DFT results

crystal & symmetry & case & method & result & measured \\
\hline
Ag2CdSiS4 & I-4 & temperature: 300 & DFT (r2SCAN) & κ_ph ∥ c (300 K, BTE, r2SCAN) 0.43 W/mK & - \\
La3RhO6 & P21/c & temperature: 300 & DFT (r2SCAN) & κ_ph ∥ c (300 K, BTE, r2SCAN) 1.98 W/mK & - \\
zincblende CdTe & F-43m & temperature: 300 & DFT (r2SCAN) & κ_ph ∥ c (300 K, BTE, r2SCAN) 6.14 W/mK & thermal conductivity = 5.85 W/(m K) (sphalerite, 300 K) \\
MgSe₃Zn₂ & Imm2 & temperature: 300 & DFT (r2SCAN) & κ_ph ∥ c (300 K, BTE, r2SCAN) 13.02 W/mK & MgSe3Zn2 (alloy, P63mc): thermal conductivity = 2.287 W/(m K) (295 K, photopyroelectric calorimetry) \\
AsMgPSi & Cc & temperature: 300 & DFT (r2SCAN) & κ_ph ∥ c (300 K, BTE, r2SCAN) 17.94 W/mK & - \\
ordered Mg₀.₅Cd₀.₅Se & Pna2₁ & temperature: 300 & DFT (r2SCAN) & κ_ph ∥ c (300 K, BTE, r2SCAN) 5.33 W/mK; r2SCAN isotope effect P = (κ_pure − κ_nat)/κ_nat on the lattice thermal conductivity at 300 K 2.36 % & - \\
Ge₅Li₂O₁₃Sr₂ & P-1 & temperature: 300 & DFT (r2SCAN) & κ_ph ∥ c (300 K, BTE, r2SCAN) 1.59 W/mK & - \\
Y6TeO12 & R-3 & temperature: 300 & DFT (r2SCAN) & κ_ph ∥ c (300 K, BTE, r2SCAN) 7.61 W/mK & - \\
SiTe₄Zn₂ & I-4 & temperature: 300 & DFT (r2SCAN) & κ_ph ∥ c (300 K, BTE, r2SCAN) 4.20 W/mK & - \\
O₈SnZr₃ & P1 & temperature: 300, grain: 20 & DFT (r2SCAN) & κ_ph ∥ c (300 K, BTE, r2SCAN) 6.00 W/mK & - \\
AgCuZnSiTe4 & I-4 & temperature: 300 & r²SCAN+rVV10 & κ_ph ∥ c (300 K, BTE, r2SCAN) 3.09 W/mK & - \\
AgAlCdTe₃ & I-42d & temperature: 300 & DFT (r2SCAN) & κ_ph ∥ c (300 K, BTE, r2SCAN) 1.63 W/mK & - \\